Computed values

## As1 Ca2 Mg1 N1 (P4/mmm)
DFT-PBEsol results
elastic constant C44: 64.07 GPa
polycrystalline Poisson's ratio ν (Hill average): 0.175
longitudinal sound velocity vl (polycrystalline): 6.675 km s⁻¹
shear sound speed (polycrystalline): 4.190 km s⁻¹
Debye temperature from elastic constants: 516.5 K

## Mo1 P2 V1 (P-3m1)
DFT-HSE06 results
electronic density of states near the Fermi level (within about 0.4 eV): 0.403 states/eV per atom

## C28H12F4N4O2S2 (P-1), at 2 GPa
PET-MAD-S 1.6+D3(BJ) (machine-learned potential) results
lowest optical phonon frequency at Γ (imaginary shown as negative): 59.07 1/cm

## N2 Ta1 W1 (P-6m2), -3.6% biaxial strain in the (0001) plane
DFT-r2SCAN results
cell volume per atom: 10.0 Å³ per atom

## Hf1 S1 Te1 (P2/m)
DFT-r2SCAN results
remark: doubtful: it includes the strain energy of another functional's geometry
formation enthalpy: -1.39 eV atom⁻¹

## Br2 H1 K1 (R-3m)
AM05 results
remark: without LO-TO splitting
highest Γ-point phonon frequency: 973 1/cm

## Ga1 Mg1 Ru1 (Amm2)
DFT-HSE06 results
remark: without LO-TO splitting
highest Γ-point phonon frequency: 371 1/cm

## Ca3 N1 P2 Y1 (Immm), -0.75% uniaxial strain along [001]
GW (G0W0@HSE06) results
computed Eg^dir: 1.998 eV

## Ba1 Mg2 O7 Si2 (C2/c), -2% uniaxial strain along [100]
DFT-r2SCAN results
unit-cell parameter a: 7.099 Å
unit-cell parameter b: 12.70 Å
lattice constant c: 13.87 Å
density ρ: 3.761 g/cm3
⟨dNN⟩: 1.771 Å
min. Mg–1NN distance: 1.947 Å
measured: Ba1 Mg2 O7 Si2 (C2/c): a = 7.246, b = 12.714, c = 13.748 Å (on the paper's own axes)

## Pt3 Se7 Te1 Ti1 (Cm)
HSE06+D3(BJ) results
remark: doubtful: it includes the strain energy of another functional's geometry
formation enthalpy: -0.58 eV atom⁻¹

## strontium metaborate (Cccm), on the lattice of CaB2O4
DFT-HSE06 results
strong-absorption onset (α = 10 μm⁻¹): 10.74 eV
reflectivity R(λ = 589 nm): 6.189 %
real refractive index (589 nm): 1.662
optical extinction coefficient at a wavelength of 589 nm: 0.000
real refractive index (193 nm): 1.767
optical extinction coefficient at a wavelength of 193 nm: 0.000
measured: unstrained SrB2O4 (Pbcn): refractive index = 1.66 (powder, at 589 nm, greatest principal value, grain immersion)

## In1 Y2 Zn2 (P4/mbm), on the lattice of Y2Au2In
DFT-HSE06 results
electronic density of states near the Fermi level (within about 0.2 eV): 0.460 states/eV per atom